{"formula": "cubic perovskite PbSnO3", "sg": "Pm-3m", "case": "at 2 GPa", "xc": "revTPSS", "theoretical band gap [eV]": 1.84, "lab value": "PbSnO3 (Fd-3m) at ambient pressure: band gap 2.8 eV (powder, UV-vis diffuse reflectance)"}
{"formula": "RuCo3", "sg": "R-3m", "case": "-3% biaxial strain in (0001), no Poisson relaxation", "xc": "PBE", "magnetic moment [μB/atom]": 0.97}
{"formula": "In", "sg": "P6/mmm", "xc": "PBEsol", "volume [Å³/atom]": 26.4, "lab value": "In (I4/mmm): volume 26.02 Å³/atom (diffraction)"}
{"formula": "4H-ZnS", "sg": "P63mc", "case": "+0.8% biaxial strain in the (10-10) plane", "xc": "PBE+D4", "electron effective mass [m_e]": 0.18, "lab value": "unstrained ZnS (F-43m): electron mass 0.2 m_e (infrared cyclotron resonance in pulsed fields)"}
{"formula": "Ta3NbV2N6", "sg": "P321", "case": "+1.6% (0001) biaxial strain", "xc": "PBE", "volume [Å³/atom]": 11.1}
{"formula": "LaScO3", "sg": "P3m1", "xc": "PW91", "electron effective mass [m_e]": 1.06}
{"formula": "GaIn3PAs3", "sg": "Amm2", "xc": "PBE", "density [g/cm³]": 5.089, "mean distance to the nearest neighbour [Å]": 2.543, "lattice constant a [Å]": 4.254, "lattice constant b [Å]": 8.519, "lattice constant c [Å]": 12.06, "mean distance from the Ga site to its 4 nearest neighbours [Å]": 2.527}
{"formula": "Cd3CSe", "sg": "Pmmm", "xc": "PBE", "formation energy [eV/atom]": 0.46}
{"formula": "C15 TiCo2", "sg": "Fd-3m", "xc": "PBEsol", "density of states within about 0.2 eV of the Fermi level [states/eV per atom]": 1.372}
{"formula": "W2GeSi3", "sg": "Pm", "case": "uniaxial strain ∥ [001]: -3%", "xc": "LDA", "theoretical band gap [eV]": 0.00}
{"formula": "KYF4", "sg": "R-3m", "xc": "PBEsol", "elastic constant C33 [GPa]": 72.78, "elastic constant C44 [GPa]": 27.96, "Poisson's ratio (Hill average)": 0.271, "longitudinal speed of sound in a polycrystal [km/s]": 5.105, "transverse speed of sound in a polycrystal [km/s]": 2.864, "elastic Debye temperature [K]": 379.2}
{"formula": "TaWSi2", "sg": "Pmmm", "case": "at 3 GPa", "xc": "PBE", "volume [Å³/atom]": 14.9}
{"formula": "GeSe", "case": "2D form, +0.75% equibiaxial in-plane strain", "xc": "PBEsol+SOC", "theoretical smallest direct gap [eV]": 0.946}
{"formula": "Mo2SSeTe2", "sg": "P3m1", "case": "+1.5% biaxial strain in (0001), no Poisson relaxation", "xc": "LDA", "theoretical smallest direct gap [eV]": 0.247}
{"formula": "YGa4N5", "sg": "C2/m", "xc": "r2SCAN+D3(BJ)", "formation energy [eV/atom]": -0.55}
{"formula": "Ge3Si3N8", "sg": "P-6", "case": "+1.5% biaxial strain in the (0001) plane", "xc": "PBEsol", "mean in-plane stress, positive in tension [GPa]": 6.826}
{"formula": "TiV3O8", "sg": "C2/m", "case": "applied [100]–[010] shear of +0.75%", "xc": "SevenNet-l3i5 (machine-learned potential)", "energy relative to the unstrained cell [meV/atom]": 0.144, "shear stress [GPa]": 0.589}
{"formula": "TaVO5", "sg": "P21/m", "case": "uniaxial strain ∥ [100]: -1%", "xc": "HSEsol", "remark": "doubtful: the cell's symmetry or starting geometry may have kept it from a lower structure", "theoretical band gap [eV]": 2.88}
{"formula": "Co2Ni3Si10", "sg": "R-3m", "case": "-0.8% biaxial strain in the (0001) plane", "xc": "GFN1-xTB (tight binding)", "energy relative to the unstrained cell [meV/atom]": 1.052, "mean in-plane stress, positive in tension [GPa]": -1.375}
{"formula": "SrCaFe2O4", "sg": "I4/mmm", "xc": "SevenNet-0 (machine-learned potential)", "volume [Å³/atom]": 13.7}
{"formula": "Sc3GaAlN5", "sg": "R3m", "xc": "PBE", "density [g/cm³]": 4.756, "mean distance to the nearest neighbour [Å]": 2.176, "lattice constant a [Å]": 3.116, "lattice constant c [Å]": 37.56, "mean distance from the Ga site to its 6 nearest neighbours [Å]": 2.164}
{"formula": "In2PSb", "sg": "P3m1", "case": "-0.5% (11-20) biaxial strain", "xc": "PBEsol", "theoretical band gap [eV]": 0.00}
{"formula": "Pd5InAs", "sg": "P4/mmm", "case": "+3% (001) biaxial strain", "xc": "PET-MAD-S 1.6 (machine-learned potential)", "volume [Å³/atom]": 16.6}
{"formula": "TaWCu6", "sg": "P4/mmm", "xc": "PET-OMat-S (machine-learned potential)", "elastic constant C11 [GPa]": 283.8, "elastic constant C12 [GPa]": 31.41, "elastic constant C13 [GPa]": 129.7, "elastic constant C33 [GPa]": 294.1, "elastic constant C44 [GPa]": 76.76}
{"formula": "marcasite-type RuP2", "xc": "PET-MAD-S 1.6 (machine-learned potential)", "bulk modulus [GPa]": 135}
{"formula": "B2 CoAl", "sg": "Pm-3m", "case": "at p = 6 GPa", "xc": "PW91", "density of states within about 0.2 eV of the Fermi level [states/eV per atom]": 0.401, "mean Fermi velocity [10⁵ m/s]": 2.917}
{"formula": "RbAlPBr", "sg": "Cc", "case": "+1% (100) biaxial strain", "xc": "r2SCAN", "remark": "doubtful", "hole mass (harmonic mean over directions) [m_e]": 2.290}
{"formula": "AlB3N4", "sg": "Imm2", "case": "at 4 GPa", "xc": "r2SCAN+D3(BJ)", "lattice constant a [Å]": 2.615, "lattice constant b [Å]": 12.36, "lattice constant c [Å]": 4.670, "density [g/cm³]": 2.539, "mean distance to the nearest neighbour [Å]": 1.488, "shortest distance from Al to its first shell of neighbours [Å]": 1.645}
{"formula": "BaS2", "sg": "C2/c", "case": "+2.25% shear strain between [100] and [010]", "xc": "PBE", "theoretical band gap [eV]": 1.50, "lab value": "BaS2 (C2/c): optical gap 2.7 eV (give or take 0.1, taken as an indirect gap, at room temperature, from a Tauc plot of transmittance, on a polycrystalline film)"}
{"formula": "Pd2GeSi", "sg": "P21/m", "xc": "PBEsol", "density of states within about 0.2 eV of the Fermi level [states/eV per atom]": 0.251}
{"formula": "GaAl3N4", "sg": "Pm", "case": "+2% biaxial strain in (010), no Poisson relaxation", "xc": "LDA", "theoretical smallest direct gap [eV]": 3.296, "lab value": "Al0.75Ga0.25N (alloy, wurtzite, P63mc): band gap 5.25 eV (film, 300 K, deep-UV photoluminescence)"}
{"formula": "ZrWC2", "sg": "P-6m2", "xc": "PET-OMat-S (machine-learned potential)", "formation energy [eV/atom]": -0.16}